Simulation summary

Q: What does HSE06 give for La2Ce3PuN6 (space group C2/m)?
A: The calculated energy gap is 0.00 eV.

Q: What does HSE06 give for Ba2LaGeSe5 (space group Cmc2_1)?
A: The calculated energy gap is 0.00 eV.

Task: estimate the HSE06 result for Ni5PtSe8 (space group F-43m).
Answer: calculated energy gap 0.00 eV

Q: What does HSE06 give for Cs2RbAgF6 (space group Fm-3m)?
A: The calculated energy gap is 3.11 eV.

Task: estimate the r2SCAN result for filled β-Mn-type Mo3Pd2N.
Answer: calculated energy gap 0.00 eV

Q: What does HSE06 give for In3GaO6 (space group Ia-3)?
A: The calculated energy gap is 2.75 eV.

Q: What does HSE06 give for YMnS3 (space group Pnma)?
A: The calculated energy gap is 0.00 eV.

Q: What does HSE06 give for CsSbO2 (space group C2/c)?
A: The calculated energy gap is 3.42 eV.

Q: What does HSE06 give for Cr2RhPuO8 (space group Cmmm)?
A: The calculated energy gap is 0.90 eV.

Q: What does HSE06 give for RbK4Br5 (space group I4/mmm)?
A: The calculated energy gap is 5.63 eV.

Q: What does HSE06 give for Ti3O5 (trititanium pentaoxide) (space group P1)?
A: The calculated energy gap is 1.29 eV.
Experiment gives Ti3O5 (C2/m) a band gap of 0.14 eV.

Task: estimate the HSE06 result for SrSnGe2S6 (space group C2/c).
Answer: calculated energy gap 2.05 eV

Task: estimate the r2SCAN+U result for Sc2VO5 (space group Pna2_1).
Answer: calculated energy gap 0.85 eV

Q: What does HSE06 give for NaUTiO5 (space group C2/c)?
A: The calculated energy gap is 3.86 eV.

Task: estimate the r2SCAN result for MgZr2Ir3 (space group P4/mmm).
Answer: calculated energy gap 0.00 eV

Q: What does HSE06 give for EuB5O7F3 (space group Cmc21)?
A: The calculated energy gap is 4.00 eV.